{"compound": "Hf2Ir3Ru3Sc3Zr", "space_group": "Imm2", "method": "PET-OMat-S (machine-learned potential)", "formation energy [eV per atom]": -0.89}
{"compound": "MgMoO4", "space_group": "C2/c", "system": "sulfur on the oxygen site (S_O) (2-fold site), 1 in every 24 substituted", "measured": "undoped MgMoO4 (C2/m): band gap = 4.97 eV (single crystal, optical absorption edge)", "method": "HSE06+D3(BJ)", "calculated largest gap near E_F [eV]": 3.453, "calculated gap between the highest occupied and lowest unoccupied levels [eV]": 3.453}
{"compound": "I4MgV", "system": "neutral iodine vacancy (Vac_I) (next to 2 Mg and 1 V) in a sheet, periodic cell with 36 atoms", "method": "DFT (r2SCAN)", "total spin magnetic moment of the cell [μ_B]": 19, "maximum local spin moment [μ_B]": 3.115}
{"compound": "gamma-N4Si3", "system": "rhodium on the silicon site (Rh_Si) (4-fold site), 16.7% Rh-doped", "method": "DFT-LDA", "remark": "doubtful", "total spin magnetic moment of the cell [μ_B]": 0.059, "maximum local spin moment [μ_B]": 0.045}